Computed values

According to RPBE, tetragonal rubidium copper tantalum nitride RbCuTaN2 (space group P-4m2, no. 115) has a DOS near EF (about ±0.2 eV) of 0.612 states/eV per atom.
At the PET-MAD-S 1.6+D3(BJ) (machine-learned potential) level, rhombohedral Li5NCl2 (space group R-3m, no. 166) (at 6 gigapascals) shows a mean atomic volume of 11.7 A^3/atom.
At the PET-OMat-S (machine-learned potential) level, hexagonal palladium nickel silicide PdNiSi (space group P63/mmc, no. 194) shows an incompressibility of 182 GPa.
At the DFT-PBEsol level, BaYMn2O5 (space group P4/mmm) (spins ferromagnetic) shows a unit-cell parameter a of 3.876 Å, a c-axis lattice parameter of 7.383 Å, a density of 6.229 g/cm³ and a mean NN distance of 2.099 Å.
At the DFT-PBE level, Ti2W2Co5Ni (space group P4/mmm) shows a DOS near EF (about ±0.2 eV) of 0.956 states/eV per atom, a spin polarisation in the vicinity of the Fermi level of 9.68 % and a max. atomic spin moment ms of 1.365 μ_B.
At the DFT-PBE level, trigonal Co-Cu-Al compound Co4Cu3Al7 (space group P3m1, no. 156) (+1.6% uniaxial deformation along [11-20], cell otherwise fixed) shows a mean NN distance of 2.477 Å, a minimum first-shell distance around Al of 2.434 Å and a d_max from Al to its first coordination shell of 2.872 Å.
According to DFT-PBE, orthorhombic vanadium gallium arsenide V5Ga2As (space group Pbam, no. 55) has a magnetic moment per atom of 0.00 μB per atom.
According to rVV10, orthorhombic Ba-Al-Sn compound Ba3Al2Sn2 (space group Immm, no. 71) has a DOS near EF (about ±0.2 eV) of 0.387 states/eV per atom.
At the PET-OMat-S (machine-learned potential) level, orthorhombic HfSiO4 (space group Cmmm, no. 65) shows a mean atomic volume of 10.3 A^3/atom. In the lab, HfSiO4 (I41/amd) shows a volume of 10.73 Å³/atom (diffraction).
At the SevenNet-l3i5 (machine-learned potential) level, tetragonal Fe-Co-Au compound Fe2CoAu (space group P4/mmm, no. 123) ((110) in-plane biaxial strain of -1.5%) (remark: doubtful: it relaxed to a cell whose proportions differ from the given one's by over 8%) shows an energy difference ΔE with respect to the unstrained lattice of 5.041 meV per atom and an average in-plane stress (tensile positive) of -4.016 GPa.
At the rVV10 level, rhombohedral Rh-Ni compound RhNi (space group R-3m, no. 166) (in the CoNi lattice) shows a magnetic moment per atom of 0.00 μB per atom.
At the CHGNet 0.3.0+D3(BJ) (machine-learned potential) level, orthorhombic AlBN2 (space group Pmc21, no. 26) (+2% uniaxial strain parallel to [100]) shows an energy difference ΔE with respect to the unstrained lattice of 3.145 meV per atom and a uniaxial stress (+ tensile, − compressive) of 5.805 GPa.
At the DFT (LDA) level, FeCoPtNi (space group Pmmm) (-0.8% biaxial strain in the (010) plane) shows a DOS near EF (about ±0.2 eV) of 0.786 states/eV per atom, an average Fermi velocity of 3.535 10⁵ m/s, a spin polarisation in the vicinity of the Fermi level of -32.84 % and a max. atomic spin moment ms of 2.733 μ_B.
At the DFT-PBEsol level, thiospinel NiCo2S4 (-0.8% uniaxial strain parallel to [110]) shows a calculated band gap Eg of 0.00 eV. As measured, unstrained NiCo2S4 (spinel, Fd-3m) has a band gap of 0 eV (metallic, no gap).
According to DFT-r2SCAN, PdCuAuSn (space group Pmm2) has a DOS near EF (about ±0.2 eV) of 0.347 states/eV per atom.
According to PET-MAD-S 1.6 (machine-learned potential), orthorhombic CdBe4SSe4 (space group Imm2, no. 44) has an incompressibility of 74 GPa.
At the PET-OMat-S (machine-learned potential) level, orthorhombic Mn-Fe-Ni compound MnFeNi2 (space group Pmmm, no. 47) ((100) in-plane biaxial strain of -1%) shows a mean atomic volume of 11.6 A^3/atom.
At the SevenNet-l3i5 (machine-learned potential) level, C38-type MnAlGe shows a mean atomic volume of 14.9 A^3/atom. In the lab, it shows a volume of 15.15 Å³/atom (diffraction).
According to MACE-MPA-0 (machine-learned potential), tetragonal WGeSi (space group I4mm, no. 107) has a formation energy per atom of -0.13 eV per atom.
At the DFT-PBE level, monoclinic Ta-Co-Al compound Ta3Co8Al (space group C2/m, no. 12) (at 1.5 gigapascals) shows a DOS near EF (about ±0.4 eV) of 0.690 states/eV per atom.
According to rev-vdW-DF2, SnGeO2 (space group P4mm) has a mean atomic volume of 16.0 A^3/atom.
At the optB88-vdW level, orthorhombic tin oxide SnO (space group Pmn21, no. 31) shows a calculated minimum vertical band gap of 2.349 eV. When SnO (P4/nmm) is measured, the smallest direct gap is 2.27 eV.
At the GW (G0W0@PBE) level, wurtzite GaN (space group P63mc) (+0.5% uniaxial strain along [11-20]) shows a calculated minimum vertical band gap of 3.009 eV. When unstrained GaN (wurtzite, P63mc) is measured, the band gap is 3.4 eV (optical).
According to DFT-PBE, trigonal cobalt nickel silicide Co2NiSi6 (space group P-3m1, no. 164) ((0001) in-plane biaxial strain of -3.6%) has a DOS near EF (about ±0.2 eV) of 0.243 states/eV per atom, an energy difference ΔE with respect to the unstrained lattice of 32.06 meV per atom and an average in-plane stress (tensile positive) of -10.06 GPa.
At the DFT-PBE level, O3-NaTiS2 (space group R-3m, no. 166) shows a unit-cell parameter a of 3.564 Å, a c-axis lattice parameter of 20.10 Å, a density of 3.042 g/cm³ and a mean NN distance of 2.579 Å. When NaTiS2 (R-3m) is measured, a = 3.469, c = 20.58 Å (diffraction).
At the GFN1-xTB (tight binding) level, trigonal Ge5Si (space group P3m1, no. 156) ((11-20) in-plane biaxial strain of +1.5%) shows a mean atomic volume of 24.4 A^3/atom.
According to DFT (LDA), tetragonal magnesium zinc oxide MgZnO2 (space group P4/mmm, no. 123) has a calculated band gap Eg of 1.60 eV. In experiments on Mg0.5Zn0.5O (alloy), the band gap is 4.5 eV (film).
At the DFT-PBEsol level, In5BN6 (space group P31m) shows a calculated minimum vertical band gap of 0.300 eV.
According to WC, an ultrathin sheet of indium gallium sulfide InGaS2 (+1% equibiaxial in-plane strain) has a conduction-band effective mass of 0.21 m₀.
According to DFT-PBE, monoclinic AlBP2 (space group Pm, no. 6) (-1% uniaxial strain parallel to [001]) (remark: doubtful) has a conduction-band effective mass of 0.39 m₀.
According to DFT-PBE, tetragonal tungsten chromium oxide WCrO6 (space group P4/mmm, no. 123) has a magnetic moment per atom of 0.03 μB per atom.
At the RPBE level, triclinic yttrium lutetium aluminum oxide YLuAl6O12 (space group P1, no. 1) shows a calculated minimum vertical band gap of 4.184 eV.